Calculated properties

Task: estimate the r²SCAN+rVV10 result for the (01-120) facet of MgCd4Te5 [R3m] (MgCd4Te5-terminated, with MgCd4Te5 beneath, from the bulk band edges).
Answer: electron affinity 4.2 eV

Task: estimate the r²SCAN+rVV10 result for ε-GaSe.
Answer: computed least direct gap 1.43 eV
In the lab, GaSe (P-6m2) shows a smallest direct gap of 2.02 eV (2H epsilon layered hexagonal, 300 K, optical absorption).

Q: What does r²SCAN with HSE06 band edges give for a zirconium vacancy defect in KCuZrS3 [Cmcm] (at the chemical potential limit most favorable to the defect)?
A: The formation energy with Fermi level at valence band top (charge 0) is 1.85 eV and the formation energy with Fermi level at valence band top (charge -4) is 4.61 eV.

Task: estimate the r²SCAN with HSE06 band edges result for Al on Ge's site in Ca2GeO4 [Pnma] (remark: further charges may be stable).
Answer: transition level above valence band (0/-1) 2.04 eV and transition level below conduction band (0/-1) 3.42 eV

Task: estimate the r²SCAN with HSE06 band edges result for a fluorine-on-oxygen substitution in CaMgSi2O6 [C2/c] (Wyck. 8f, x/a = 0.13, y/b = 0.1, z/c = 0.69).
Answer: transition level above valence band (+1/-1) 5.05 eV and transition level below conduction band (+1/-1) 1.45 eV

Q: What does PBE0 give for a defect pair of an yttrium-on-hafnium substitution and an yttrium-on-hafnium substitution in o-HfO2 [Pca21] (remark: the host may rearrange around Y_Hf–Y_Hf(+1); the host may rearrange around Y_Hf(+1))?
A: The binding energy (positive if they attract) (Y_Hf(0) + Y_Hf(+1) → Y_Hf–Y_Hf(+1)) is 0.36 eV.

Task: estimate the DFT (r2SCAN) result for a self-trapped electron in Nb2MoO8 [P1].
Answer: trapping energy 0.34 eV, level below conduction band 1.11 eV, distortion energy 0.77 eV and hopping barrier 0.04 eV

Q: What does DFT (r2SCAN) give for the (110) facet of Nb2FeB2 [P4/mbm] (B-terminated, with Nb2B2 beneath)?
A: The work function is 4.9 eV.

Q: What does hybrid DFT (HSE06) give for a magnesium divacancy in rock-salt MgO (remark: v_Mg–v_Mg(0) can rearrange into a lower defect; the host may rearrange around v_Mg–v_Mg(0))?
A: The net spin moment (charge 0) is 2 μB.

Q: What does DFT (r2SCAN) give for interstitial tantalum (Ta_i) diffusion in fluorite-type CaF2 (2+ charge state, unpaired electrons: 1)?
A: The migration barrier (in all three dimensions) is 2.92 eV.

Task: estimate the DFT (r2SCAN) result for the (010) facet of BiCuPdS3 [P212121] (BiCuPdS3-terminated, with BiCuPdS3, pattern: 1 of 2 that end so beneath, from the bulk band edges).
Answer: ionization energy 5.4 eV

Q: What does hybrid DFT (HSE06) give for a strontium-on-silver substitution in AgBiS2 [R-3m] (remark: further charges may be stable)?
A: The transition level above valence band (+1/0) is 1.11 eV and the transition level below conduction band (+1/0) is 0.00 eV.